Simulation summary

Within optB86b-vdW, Te_Se in 2H beta-gallium selenide (sublattice concentration 1/16) is found to have a calculated largest gap near E_F of 0.861 eV and a calculated energy gap between occupied and unoccupied states of 0.861 eV. Experiment gives undoped GaSe (P63/mmc) a band gap of 2.0 eV.

Within r²SCAN+D3(BJ), Br_I in a sheet of TlCaTeI (sublattice concentration 1/9) is found to have a calculated largest gap near E_F of 2.763 eV and a calculated energy gap between occupied and unoccupied states of 2.763 eV.

A Zn atom occupying a B lattice site (site 2 of 5) in Al2B5N7 (R3m, No. 160) (20% Zn) was studied in DD-PBE0 (remark: doubtful: the moment doesn't fit the electron count, so bands are partly filled on this k-mesh), where its calculated largest gap near E_F equals 1.986 eV, its calculated energy gap between occupied and unoccupied states equals 0.000 eV, its cell spin magnetic moment equals 0.610 Bohr magnetons and its maximum atom-resolved spin moment equals 0.455 Bohr magnetons.

Within HSE06, a neutral In-on-Ga antisite in InGaBP3 (Imm2) (30-atom cell) is found to have a calculated largest gap near E_F of 1.063 eV and a calculated energy gap between occupied and unoccupied states of 1.063 eV.

ordered ZnSn0.5Si0.5As2 (I-42m) was studied in TASK, where its calculated largest gap near E_F equals 0.753 eV and its calculated energy gap between occupied and unoccupied states equals 0.753 eV.

Within HSE06, Pd substituting for Hf in HfGeO4 (I41/a) (1 in 8) is found to have a calculated largest gap near E_F of 2.945 eV and a calculated energy gap between occupied and unoccupied states of 2.426 eV.

Within PBEsol+D3(BJ), ordered Mg0.2Zn0.8O (R3m) is found to have a calculated largest gap near E_F of 0.923 eV and a calculated energy gap between occupied and unoccupied states of 0.923 eV. Experiment gives Mg0.2Zn0.8O (wurtzite, P63mc) a band gap of 3.58 eV (film, 300 K, UV-Vis transmittance and reflectance).

Within HSE06, V_N^× in ZnLi4N2 (R-3m) (supercell of 28 atoms) is found to have a calculated largest gap near E_F of 1.093 eV and a calculated energy gap between occupied and unoccupied states of 0.000 eV.

Within PBEsol, V_Cd^× (6-fold site) in ZnCdSiO4 (Cm) (supercell of 28 atoms) (remark: doubtful: the moment doesn't fit the electron count, so bands are partly filled on this k-mesh) is found to have a calculated largest gap near E_F of 1.991 eV and a calculated energy gap between occupied and unoccupied states of 0.000 eV.

Within TASK, Si substituting for Sb in Al4Sb3P (P-43m) (8.33% Si) is found to have a calculated largest gap near E_F of 1.541 eV and a calculated energy gap between occupied and unoccupied states of 0.000 eV.

Within HSE06, a neutral S vacancy (site 3 of 3) in Mg2Zn2S3Se (Pm) (32-atom cell) is found to have a calculated largest gap near E_F of 3.053 eV and a calculated energy gap between occupied and unoccupied states of 3.053 eV.

Within r2SCAN, ordered PbS0.5Te0.5 (R3m) is found to have a calculated largest gap near E_F of 1.271 eV and a calculated energy gap between occupied and unoccupied states of 1.271 eV.